1. ordered MoSe0.25Te1.75 (space group No. 156), +1.5% (0001) biaxial strain: DFT (r2SCAN) theoretical band gap 0.29 eV
2. ordered Hf0.5Zr0.5S2 (space group No. 164): LDA (VWN) hole mass (harmonic mean over directions) 0.598 m_e
3. HfCaO2F2 (space group No. 160), -0.8% axial strain in the [11-20] direction: DFT (PBE) energy relative to the unstrained cell 0.290 meV/atom, uniaxial stress, positive in tension -0.966 GPa
4. InGaNAs (space group No. 160): optB88-vdW density of states within about 0.2 eV of the Fermi level 0.238 states/eV per atom, mean Fermi velocity 8.548 10⁵ m/s
5. α-quartz SiO2 (space group P3221): DFT (PBEsol) theoretical smallest direct gap 5.991 eV; vs measured: SiO2 (P42/mnm): optical gap = 8.75 eV (single crystal, 290 K, optical absorption threshold)
6. CrV2Sr5O10 (space group No. 8): DFT (r2SCAN) largest spin moment on one atom 2.790 μB
7. Rh5MnSc2B2 (space group No. 127): DFT (PBE) largest spin moment on one atom 3.650 μB
8. ZrOTe (space group No. 216): MACE-MPA-0 (machine-learned potential) volume 22.5 Å³/atom
9. WTiHfC (space group No. 187): DFT (r2SCAN) density of states within about 0.2 eV of the Fermi level 0.820 states/eV per atom
10. Zn5Ni5CdCa (space group No. 156): WC density of states within about 0.4 eV of the Fermi level 0.636 states/eV per atom
11. Ca2BaS3 (space group No. 164): AM05 theoretical band gap 1.88 eV
12. wurtzite AlP (space group No. 186): r2SCAN+rVV10 volume 20.4 Å³/atom
13. NbZrN2 (space group No. 166): DFT (r2SCAN) volume 11.4 Å³/atom
14. Re3MoS4Te4 (space group No. 160): DFT (PBE) density of states within about 0.4 eV of the Fermi level 0.257 states/eV per atom
15. ordered Al0.75Ga0.25N (space group No. 221), +0.75% (001) biaxial strain: LAK energy relative to the unstrained cell 1.048 meV/atom, mean in-plane stress, positive in tension 3.345 GPa
16. hexagonal CdSe, uniaxial strain ∥ [0001]: +3%, transverse dimensions constant: DFT (PBEsol) theoretical smallest direct gap 0.412 eV; vs measured: unstrained CdSe (hexagonal, P63mc): band gap = 1.74 eV
17. α-PbO2-type SnO2 (space group Pbcn): DFT (LDA) formation energy -2.05 eV/atom; vs measured: SnO2 (tetragonal, P42/mnm): formation enthalpy = -577.6 kJ/mol, or -1.995 eV/atom (298.15 K)
18. ZrKPBr2 (space group No. 187): PET-MAD-S 1.6 (machine-learned potential) (remark: without LO-TO splitting) highest zone-center phonon frequency 331 cm-1
19. CuGa5Se8 (space group P-42m), on the lattice of CuIn5Se8: PBE0 theoretical smallest direct gap 1.778 eV
20. AlScYLaO6 (space group No. 82): SevenNet-l3i5 (machine-learned potential) lowest optical phonon at the zone centre (negative if imaginary) -173.9 cm⁻¹
21. ordered In1.5Al0.5BN3 (space group No. 8): DFT (LDA) volume 11.3 Å³/atom
22. PbFCl-type LaOI: DFT (PBE) elastic constant C33 3.55 GPa, elastic constant C44 1.36 GPa, Poisson's ratio (Hill average) 0.205
23. AuCl, sheet, on the lattice of AuBr: DFT (PBE) ionization energy 5.84 eV
24. Zn3CaO4 (space group No. 160), -2.4% axial strain in the [11-20] direction: DFT (PBEsol) lattice constant c 32.95 Å, density 4.878 g/cm³, mean distance to the nearest neighbour 1.975 Å, shortest distance from Ca to its first shell of neighbours 2.119 Å, longest distance from Ca to its first shell of neighbours 2.289 Å, mean transverse strain 0.523 %
25. ordered Ba0.5Sr0.5Cd5 (space group No. 191): PET-OMAD-S (machine-learned potential) lowest optical phonon at the zone centre (negative if imaginary) 38.19 cm⁻¹
26. alpha-KHF2, -1.5% axial strain in the [110] direction: MACE-MPA-0+D3(BJ) (machine-learned potential) volume 13.7 Å³/atom; vs measured: unstrained KHF2 (I4/mcm): volume = 13.68 Å³/atom (diffraction)
27. rock-salt GaN (space group Fm-3m): DFT (PBE) elastic Debye temperature 689.4 K; vs measured: GaN (P63mc): Debye temperature = 592 K (calorimetric, T→0 limit from published cryogenic heat capacities)
28. GeBr4 (space group No. 14), +4.5% biaxial (001) strain at constant perpendicular cell length: HSE06@PBE theoretical smallest direct gap 4.277 eV
29. ordered Sn0.1Si0.4Ge0.5 (space group No. 8), +1.5% axial strain in the [010] direction: GLLB-SC theoretical smallest direct gap 0.913 eV
30. SrH4As2O8 (space group No. 2): DFT (PBE) theoretical smallest direct gap 3.844 eV
31. ordered Ge0.25Si0.75 (space group No. 31), -1.5% (001) biaxial strain: GFN1-xTB (tight binding) (remark: doubtful: the gap is so narrow that the bands may be inverted) mean electron effective mass 0.32 m_e
32. L10 PtFe (space group No. 123): DFT (PBEsol) (remark: without LO-TO splitting) highest zone-center phonon frequency 239 cm-1